Task: estimate the DFT (PBEsol) result for strontium carbonate (SrCO3) (R3m, no. 160).
Answer: mean atomic volume 12.7 Å^3/atom
When SrCO3 (Pnma) is measured, the volume is 12.76 Å³/atom (diffraction).

Task: estimate the hybrid DFT (HSE06) result for ordered Zr0.5Ti0.5 (P-3m1, no. 164) (4 + 4 superlattice).
Answer: average DOS within approximately ±0.4 eV of the Fermi level 0.776 states/eV per atom

Task: estimate the hybrid DFT (HSE06) result for WHf2S2Se4 (C2).
Answer: average DOS within approximately ±0.2 eV of the Fermi level 0.510 states/eV per atom

Q: What does DFT (r2SCAN) give for the bismuth aluminum fluoride BiAlF6 (R-3, no. 148) (at 4 GPa) (remark: without LO-TO splitting)?
A: The highest phonon wavenumber at q = 0 (without LO–TO splitting) is 599 cm⁻¹.

Task: estimate the N12 result for chalcopyrite cadmium tin arsenide (remark: without LO-TO splitting).
Answer: highest phonon wavenumber at q = 0 (without LO–TO splitting) 223 cm⁻¹

Task: estimate the r2SCAN+D4 result for Ca2SF2 (P-3m1, no. 164) (+3% shear strain between [0001] and [1-100]).
Answer: ΔE vs. the undeformed cell 2.503 meV per atom and shearing stress (τ) 1.553 GPa

Q: What does DFT (r2SCAN) give for iron(III) tantalate (FeTaO4) (I-4m2, no. 119) (-3.6% biaxial strain in the (001) plane)?
A: The Γ-point frequency of the computational cell's topmost phonon branch is 1021 cm⁻¹, the ΔE vs. the undeformed cell is 31.96 meV per atom and the average in-plane stress (tensile positive) is -11.32 GPa.

Task: estimate the DFT (r2SCAN) result for Ag2ZnIn2Se4S (Cm, no. 8).
Answer: directionally averaged hole effective mass (harmonic mean) 0.237 m0, isotropic shear modulus μ (Hill approximation) 16.57 GPa, polycrystalline Young's modulus (Hill) 45.12 GPa, ν_H 0.361 and longitudinal wave speed c_L in a polycrystal 3.744 km s⁻¹

Task: estimate the DFT (LDA) result for the tungsten hafnium titanium oxide WHfTiO6 (P312, no. 149).
Answer: ΔH_f -3.06 eV atom⁻¹

Q: What does DFT (PBEsol) give for the hafnium tungsten niobium silicide HfW2NbSi4 (Pm, no. 6)?
A: The average DOS within approximately ±0.2 eV of the Fermi level is 0.424 states/eV per atom, the isotropic shear modulus μ (Hill approximation) is 109.5 GPa, the polycrystalline Young's modulus (Hill) is 278.9 GPa, the ν_H is 0.273, the longitudinal wave speed c_L in a polycrystal is 5.803 km s⁻¹ and the speed of sound (shear waves, polycrystal) is 3.243 km s⁻¹.

Q: What does BEEF-vdW give for LiSbTe2 (P4mm, no. 99)?
A: The ΔH_f is -0.42 eV atom⁻¹.

Task: estimate the HSE12 result for InGa2P2As (I-4m2, no. 119) (at 2 GPa).
Answer: calculated smallest direct gap 2.033 eV

Q: What does hybrid DFT (HSE06) give for intermetallic NbVW (I4mm, no. 107)?
A: The calculated electronic band gap is 0.00 eV.

Task: estimate the DFT (r2SCAN) result for TaWSi2As2 (P4mm).
Answer: mass density 10.05 g/cm³, mean nearest-neighbor separation 2.588 Å, unit cell dimension a 3.493 Å, c 7.727 Å and mean bond length between the W site and its 9 nearest neighbours 2.650 Å

Q: What does hybrid DFT (HSE06) give for intermetallic SrYAlGa3 (R3m, no. 160)?
A: The average DOS within approximately ±0.4 eV of the Fermi level is 0.404 states/eV per atom, the isotropic shear modulus μ (Hill approximation) is 42.29 GPa, the polycrystalline Young's modulus (Hill) is 103.3 GPa, the Γ-point frequency of the computational cell's topmost phonon branch is 276.8 cm⁻¹, the mixing energy relative to SrYAl4 and SrYGa4 in the F-43m structure is -9.304 meV per atom and the ν_H is 0.222.

Task: estimate the DFT (PBEsol) result for Li3As (Pm-3n) (remark: doubtful).
Answer: mean clamped-ion dielectric constant 9.620 and n_avg (long-wavelength limit, mean over directions) 3.102
Experimentally, Li3As (P63/mmc) has a refractive index of 2.28 (at 589 nm).

Q: What does DFT (PBEsol) give for intermetallic Mg6La4CuAg (Fmm2, no. 42)?
A: The mean atomic volume is 25.4 Å^3/atom.

Task: estimate the B1WC result for Ba3In2O5Se (P4/mmm, no. 123).
Answer: calculated smallest direct gap 1.351 eV

Task: estimate the DFT (r2SCAN) result for the potassium rubidium beryllium phosphide K3RbBeP2 (R3m, no. 160).
Answer: mass density 1.957 g/cm³, mean nearest-neighbor separation 2.745 Å, unit cell dimension a 5.663 Å, c 25.09 Å, mean Rb–neighbor distance (4 nearest neighbors) 3.411 Å and mean K–neighbor distance (4 nearest neighbors) 3.404 Å

Task: estimate the DFT (PBEsol) result for antiperovskite Ti3AlC.
Answer: average DOS within approximately ±0.2 eV of the Fermi level 0.580 states/eV per atom, isotropic shear modulus μ (Hill approximation) 109.2 GPa, polycrystalline Young's modulus (Hill) 268.0 GPa, elastic constant C11 348.5 GPa, elastic constant C12 71.20 GPa and elastic constant C44 93.01 GPa
Experimentally, it has a shear modulus of 83.4 GPa (powder) and a Young's modulus of 208.9 GPa (powder).

Task: estimate the BLYP result for IrPdO4 (Cmmm) (+0.75% biaxial strain in the (001) plane).
Answer: net spin moment 0.02 Bohr magnetons per atom

Q: What does DFT (PBEsol) give for ordered In0.8Al0.2As (Imm2, no. 44)?
A: The isotropic shear modulus μ (Hill approximation) is 28.74 GPa, the polycrystalline Young's modulus (Hill) is 74.08 GPa, the ν_H is 0.289, the theoretical Vickers hardness (H_v, empirical model) is 4.340 GPa, the longitudinal wave speed c_L in a polycrystal is 4.275 km s⁻¹ and the speed of sound (shear waves, polycrystal) is 2.330 km s⁻¹.

Q: What does DFT (PBEsol) give for the strontium indium silver selenide SrInAgSe3 (Cmcm, no. 63)?
A: The mean atomic volume is 24.0 Å^3/atom.

Q: What does PET-OMat-S (machine-learned potential) give for β-NaS (P63/mmc) (+1% biaxial strain in the (0001) plane)?
A: The directionally averaged lattice thermal conductivity κ_L at 300 K is 1.143 W/mK, the in-plane (⊥ c) lattice thermal conductivity at 300 K is 1.305 W/mK, the lattice thermal conductivity κ_L along c at 300 K is 0.819 W/mK and the isotopically pure lattice thermal conductivity κ_pure at 300 K, averaged over x, y and z is 1.143 W/mK.